Calculated properties

Q: What does SevenNet-l3i5 (machine-learned potential) give for AgLaPd2Al2 in No. 164?
A: The mean atomic volume is 20 A^3/atom.

Q: What does DFT (PBEsol) give for Cu4TiGeS6 in No. 8?
A: The mean atomic volume is 18 A^3/atom.

Task: estimate the EAM (force field) result for MoW in P4/nmm (4 + 4 superlattice).
Answer: mean atomic volume 16 A^3/atom

Q: What does PET-OMat-S (machine-learned potential) give for Y2FeAu in No. 123?
A: The mean atomic volume is 21 A^3/atom.

Q: What does DFT (PBEsol) give for InN in P42/mnm?
A: The mean atomic volume is 16 A^3/atom.
In the lab, InN (P63mc) shows a volume of 15.39 Å³/atom (diffraction).

Task: estimate the DFT (PBEsol) result for Mn2CoNi in Cmmm.
Answer: mean atomic volume 10 A^3/atom

Task: estimate the r2SCAN meta-GGA result for TaVIr2 in No. 123 (superlattice with a 4 + 4 repeat).
Answer: mean atomic volume 15 A^3/atom

Q: What does HSE06 hybrid DFT give for MgZnS2 in P3m1 (2 + 2 superlattice)?
A: The mean atomic volume is 21 A^3/atom.

Task: estimate the DFT (PBEsol) result for OsRuAl4 in No. 26 (superlattice with a 1 + 1 repeat).
Answer: mean atomic volume 14 A^3/atom

Q: What does r2SCAN meta-GGA give for Cu3Ni3C2 in No. 148 (superlattice with a 2 + 2 repeat)?
A: The mean atomic volume is 10 A^3/atom.

Q: What does r²SCAN+rVV10 give for V3Cr3Sn2 in R32 (1 + 1 superlattice)?
A: The mean atomic volume is 14 A^3/atom.

Q: What does r2SCAN meta-GGA give for Zr6Ge2N in No. 162?
A: The mean atomic volume is 20 A^3/atom.

Q: What does DFT (PBEsol) give for LaCoIn2Bi in No. 123?
A: The mean atomic volume is 25 A^3/atom.

Q: What does DFT (PBEsol) give for MnVFeSi in No. 25 (superlattice with a 4 + 4 repeat) (remark: doubtful)?
A: The mean atomic volume is 11 A^3/atom.

Q: What does HSE06 hybrid DFT give for Ba2Ca4SeTe5 in No. 12?
A: The mean atomic volume is 35 A^3/atom.

Task: estimate the r²SCAN-L result for CrMoP2 in P-3m1 (3 + 3 superlattice).
Answer: mean atomic volume 14 A^3/atom

Task: estimate the r2SCAN meta-GGA result for antiperovskite Sr3SnO in Pm-3m.
Answer: mean atomic volume 27 A^3/atom

Task: estimate the r2SCAN meta-GGA result for Pd6SnPb in No. 225 (superlattice with a 1 + 1 repeat).
Answer: mean atomic volume 16 A^3/atom

Task: estimate the DFT-LDA result for Ti2MgZnGa2 in P-6m2 (1 + 1 superlattice).
Answer: mean atomic volume 15 A^3/atom

Task: estimate the optPBE-vdW result for AgGaSeS in No. 25 (superlattice with a 1 + 1 repeat).
Answer: mean atomic volume 24 A^3/atom

Q: What does DFT-LDA give for NiSi2 in Fm-3m?
A: The mean atomic volume is 13 A^3/atom.
When it is measured, the volume is 13.17 Å³/atom (diffraction).

Task: estimate the DFT (PBEsol) result for LaRu2AsSi in No. 107.
Answer: mean atomic volume 18 A^3/atom

Task: estimate the rev-vdW-DF2 result for Ge2Po2TeS in No. 6 (superlattice with a 1 + 1 repeat).
Answer: mean atomic volume 29 A^3/atom

Q: What does rev-vdW-DF2 give for CdTiAl2 in P4/mmm?
A: The mean atomic volume is 17 A^3/atom.

Task: estimate the r2SCAN meta-GGA result for TiSnS4 in No. 82 (superlattice with a 1 + 1 repeat).
Answer: mean atomic volume 27 A^3/atom

Task: estimate the r2SCAN meta-GGA result for Y2CdAg in No. 225.
Answer: mean atomic volume 25 A^3/atom

Q: What does HSE06 hybrid DFT give for SrCo2Ga2 in Fddd?
A: The mean atomic volume is 18 A^3/atom.

Q: What does HSE06 hybrid DFT give for YPt2B2C in I4/mmm?
A: The mean atomic volume is 13 A^3/atom.

Q: What does DFT (PBEsol) give for PdAl in No. 62 (remark: doubtful: it relaxed to a cell whose proportions differ from the given one's by over 8%)?
A: The mean atomic volume is 15 A^3/atom.

Q: What does PET-OMat-S+D3(BJ) (machine-learned potential) give for calcium selenate in No. 88?
A: The mean atomic volume is 13 A^3/atom.

Task: estimate the r2SCAN meta-GGA result for Zr2TaVN2 in No. 99.
Answer: mean atomic volume 14 A^3/atom

Task: estimate the HISS result for La2Au2AlInGa4 in Pmm2 (2 + 2 superlattice).
Answer: mean atomic volume 21 A^3/atom